wolframite-type GaTaO4 (space group P2/c), Bi substituting for Ga, 1 in 4 by r²SCAN -> substitutional energy 3.16 eV
orthorhombic AuAl (space group #62), silver incorporated on the gold sublattice, 25% Ag-doped by HSE06 (remark: doubtful: the cells may differ in a second way, such as a distortion that only some of them made, so their differences needn't come from the stated change) -> DOS within ~0.4 eV of EF 0.184 states/eV per atom
Au2Ga2Sn (space group P63/mmc), (0001) surface, 6.4 Å film by GGA-PBEsol -> surface energy 0.84 J m-2
monoclinic ordered AlP0.8Sb0.2(010) surface (space group #8), 4.0 Å thin film by EV93 -> electron affinity 3.28 eV
AlB2-type VB2 (space group P6/mmm), Hf substituting for V, 1 in 8 by LDA (remark: doubtful: it includes the strain energy of another functional's geometry) -> substitutional energy -0.04 eV
monoclinic ZrTaSn2Se8 (space group #10), neutral vacant selenium site (next to 2 Sn and 1 Ta), 36-atom host supercell, chemical potentials taken from the elemental phases by rVV10 -> formation energy E_f 0.70 eV
B1 BaO by r²SCAN -> Hill shear modulus 37.27 GPa, Young's modulus (Voigt–Reuss–Hill average) 96.07 GPa, stiffness matrix element C11 131.6 GPa, stiffness matrix element C12 48.03 GPa, stiffness matrix element C44 34.53 GPa, Hill-averaged Poisson ratio 0.289 [observed: shear modulus 36.7 GPa, C11 125.7 GPa (single crystal, 293 K, ultrasonic), C12 48.1 GPa (single crystal, 293 K, ultrasonic), C44 34.4 GPa (rocksalt), Poisson's ratio 0.297 (isotropic average of measured elastic constants)]
tetragonal CaMg2Cu2(100) surface (space group #139), 4.2 Å thin film by r²SCAN -> surface energy 0.87 J m-2
Cd8STe7 (space group Amm2), Br substituting for Te (site 4 of 4), 1 in 14 by GGA-PBEsol -> calculated maximum gap around the Fermi energy 0.546 eV, calculated energy of the lowest unoccupied state relative to the highest occupied state 0.000 eV
orthorhombic NiCu5Al6 (space group #65) by EAM (force field) (remark: doubtful: it relaxed to a cell whose proportions differ from the given one's by over 8%) -> cell volume per atom 14.6 Å³/atom
trigonal Al4N2PAs (space group #156), silicon incorporated on the arsenic sublattice, 1/4 substitution by r²SCAN -> substitutional energy 1.53 eV
orthorhombic Ga7P3As4 (space group #44), neutral vacant arsenic site (site 4 of 4), 28-atom host supercell, chemical potentials taken from the elemental phases by PET-MAD-S 1.6 (machine-learned potential) -> formation energy E_f 3.34 eV